Simulation summary

## Cd<sub>5</sub>ZnSSe<sub>5</sub> (#6)
PBE results
theoretical smallest direct gap: 0.514 eV

## La2NiZnO6 (R-3), +3% uniaxial strain along [0001]
HSE06 results
theoretical band gap: 2.30 eV

## ZrTiWN<sub>3</sub> (#156)
PBE results
formation energy: -1.09 eV per atom

## LiCSe<sub>2</sub> (#14)
PBEsol results
theoretical smallest direct gap: 0.795 eV

## TiGa2AlP4 (Pm), on the lattice of InGa2AlP4
PBE results
net magnetic moment: 0.09 μB per atom

## cesium hexaiodostannate (#225), under uniaxial strain of +1% in the [111] direction
HSE06@PBE results
theoretical smallest direct gap: 0.978 eV

## chalcopyrite zinc germanium arsenide, (110) biaxial strain, ε = -0.5%
PET-MAD-S 1.6 (machine-learned potential) results
volume: 22.4 Å³ per atom
expt.: unstrained ZnGeAs2 (I-42d): volume 22.40 Å³/atom (diffraction)

## Zn<sub>4</sub>InGaO<sub>7</sub> (#194)
PBE results
formation energy: -1.54 eV per atom

## ordered W<sub>0.75</sub>Mo<sub>0.25</sub>O<sub>3</sub> (#25), under uniaxial strain of +1.5% in the [001] direction
HSE06@PBE results
theoretical band gap: 2.00 eV

## hexagonal lithium manganese borate
PBE+U results
lattice constant a: 8.250 Å
lattice constant c: 3.190 Å
expt.: a = 8.172, c = 3.147 Å (diffraction)

## SnO2 (P3121)
PBE results
static dielectric constant: 7.6
expt.: SnO2 (P42/mnm): static permittivity 9 (ceramic)

## Rb<sub>2</sub>PdC<sub>2</sub> (#164), (0001) biaxial strain, ε = +1.5%
AM05 results
theoretical band gap: 1.48 eV
expt.: Rb2PdC2 (P-3m1): optical gap 2.77 eV (at the absorption edge's inflection point, at an unstated temperature, by diffuse reflectance, on a powder)

## CsPbBr<sub>2</sub>Cl (#123)
GW (G0W0@LDA) results
theoretical smallest direct gap: 2.765 eV
expt.: CsPbBr2Cl (alloy, Pnma): band gap 2.59 eV

## YSbTe<sub>4</sub> (#187)
PBE+D3(BJ) results
density: 6.288 g/cm³
mean distance to the nearest neighbour: 3.052 Å
lattice constant a: 4.226 Å
lattice constant c: 12.31 Å
mean distance from the Y site to its 6 nearest neighbours: 3.016 Å

## MnZrO<sub>3</sub> (#148), uniaxial ε_[1-100] = +1.6%, ε<sub>⊥</sub> = 0
PBE results
largest spin moment on one atom: 4.425 μB

## Be<sub>3</sub>ZnO<sub>4</sub> (#121), under biaxial strain of +1.5% in the (001) plane, other dimensions fixed
PBEsol results
lowest optical phonon at the zone centre (negative if imaginary): 243.4 cm⁻¹
mean electronic relative permittivity: 3.497
long-wavelength refractive index (mean over directions): 1.870
birefringence (extraordinary less ordinary index): -0.008